HSE12s predicts that BiGaIr2Nb2 in I-42d (using the Nb2Co2GaBi cell parameters) has a theoretical minimum vertical band gap of 1.070 eV, a directional harmonic mean hole mass ⟨1/mh*⟩⁻¹ of 0.427 m₀, an isotropic shear modulus μ (Hill approximation) of 98.43 GPa, an E_VRH of 270.5 GPa, a C11 of 473.9 GPa and a C12 of 300.7 GPa.

DFT-PBEsol gives Al2CdO4 in P21/m (+1% (001) biaxial strain) a theoretical minimum vertical band gap of 2.568 eV.

DFT-PBEsol gives α-cristobalite GeO2 a theoretical minimum vertical band gap of 3.376 eV. Experiment gives GeO2 (rutile, P42/mnm) an optical gap of 5.35 eV (direct-allowed transition).

DSH gives ScI3 in P63/m (relaxed from P63) a theoretical minimum vertical band gap of 3.965 eV.

GW (G0W0 from HSE06) predicts that Cl in P21/c has a theoretical minimum vertical band gap of 5.410 eV.

PBE0 gives Bi2Te3 in P-3m1 ((0001) in-plane biaxial strain of +2%, no out-of-plane cell relaxation) a theoretical minimum vertical band gap of 1.625 eV. Experiment gives unstrained Bi2Te3 (R-3m) a smallest direct gap of 0.18 eV.

OFR2 predicts that Sc2GeAt2 in R-3m (-1% biaxial strain in the (0001) plane) (remark: doubtful: the gap is so narrow that the bands may be crossed or inverted) has a theoretical minimum vertical band gap of 0.762 eV.

HSE06@PBE gives Mg2Zn2SiGeO8 in Cm a theoretical minimum vertical band gap of 3.961 eV.

HSE12s predicts that MgInCoCl6 in P312 has a theoretical minimum vertical band gap of 1.887 eV.

DD-r2SCANH gives C12O12Ru4S4 in I-43m (at a pressure of 1.5 GPa) a theoretical minimum vertical band gap of 4.656 eV.

DD-RSH-CAM gives CSe2 in Pnma a theoretical minimum vertical band gap of 4.649 eV.

DFT-HSE06 predicts that SrHfP2O8 in P-3 has a theoretical minimum vertical band gap of 6.158 eV and a median optical excitation energy of 12.77 eV.

DFT-PBEsol gives Li2SiO3 in Cmc21 (under uniaxial strain of +2.4% in the [010] direction) a theoretical minimum vertical band gap of 5.395 eV.

CAM-B3LYP predicts that famatinite-type GaIn3As4 (under uniaxial strain of +3% in the [001] direction) has a theoretical minimum vertical band gap of 2.401 eV. Experiment gives unstrained GaIn3As4 (alloy, F-43m) a band gap of 0.57 eV (13 K, photoluminescence).

DFT (LDA) predicts that Bi4Pt4Ti3 in I-42m (-1% (100) biaxial strain) has a theoretical minimum vertical band gap of 0.815 eV.

HSE06+D3(BJ) predicts that C6H8N2O2Se in P21/c has a theoretical minimum vertical band gap of 3.875 eV.

RS-DDH gives KNbO3 in Amm2 (at 7.5 GPa) a theoretical minimum vertical band gap of 4.317 eV.

DFT (LDA) predicts that Ag2LiPCl6 in R3 ((0001) in-plane biaxial strain of -3%, no out-of-plane cell relaxation) has a theoretical minimum vertical band gap of 2.756 eV.

DFT-r2SCAN predicts that NaLaTi2O6 in P4/mmm (at 2.5 GPa) has a theoretical minimum vertical band gap of 2.666 eV.

DFT-HSE06 predicts that MoTe2 in P63mc (using the TiTe2 cell parameters) has a theoretical minimum vertical band gap of 0.338 eV. Experiment gives MoTe2 (P63/mmc) a smallest direct gap of 1.06 eV (roughly, as the A exciton's energy, at an unstated temperature, by spectroscopic ellipsometry, on exfoliated multilayer flakes).

DFT-HSE06 gives TaKO3 in Cmmm a theoretical minimum vertical band gap of 4.246 eV, an isotropic shear modulus μ (Hill approximation) of 68.79 GPa, an E_VRH of 179.0 GPa, a ΔE (vs. Pm-3m phase) of 31.44 meV/atom, a Hill-averaged Poisson ratio of 0.301 and a speed of sound (longitudinal, polycrystalline) of 6.029 km s⁻¹. When TaKO3 (Pm-3m) is measured, the smallest direct gap is 4.15 eV (295 K, spectroscopic ellipsometry), the shear modulus is 124 GPa, the Young's modulus is 316 GPa and the Poisson's ratio is 0.27.

DD-PBE0 predicts that Al5GaN5As in P1 (+1.2% biaxial strain in the (001) plane) has a theoretical minimum vertical band gap of 2.114 eV.

HSE06+D3 gives CTe2 in Pbcn (+0.8% biaxial strain in the (001) plane) a theoretical minimum vertical band gap of 1.659 eV, a directional harmonic mean hole mass ⟨1/mh*⟩⁻¹ of 0.513 m₀, an E_strained − E_unstrained of 0.094 meV/atom and an average in-plane stress (σxx + σyy)/2 (tensile > 0) of 0.058 GPa.

HSE06+D3(BJ) predicts that MoW3Se8 in P-6m2 has a theoretical minimum vertical band gap of 1.692 eV.

DFT-r2SCAN gives AlMnB in C2/m (+1.2% (001) biaxial strain) (remark: doubtful: the gap is so narrow that the bands may be crossed or inverted) a theoretical minimum vertical band gap of 0.546 eV.

r2SCAN+D3(BJ) gives CO14 in R-3m (remark: doubtful: two programs disagree under rVV10) a theoretical minimum vertical band gap of 4.479 eV.

mBJ predicts that KIrSe2 in P-3m1 (on the lattice of KIrS2) has a theoretical minimum vertical band gap of 1.867 eV.

N12 predicts that In2CuAgS4 in I-42m (under +3.38% shear between [001] and [110]) has a theoretical minimum vertical band gap of 0.353 eV.

DFT-PBEsol predicts that Ag2CdSiS3Te in Cm (+2.4% biaxial strain in the (001) plane) has a theoretical minimum vertical band gap of 0.581 eV.

MN12-SX predicts that C7H5Br2NO2 in P-1 (under uniaxial strain of -1.5% in the [001] direction) has a theoretical minimum vertical band gap of 3.809 eV.

MS0 predicts that C4H10N2O4 in Pccn has a theoretical minimum vertical band gap of 5.777 eV.

DFT-HSE06 predicts that Pb2SeBr2 in R-3m (uniaxial [1-100] strain of -3.6%, laterally clamped) has a theoretical minimum vertical band gap of 1.963 eV.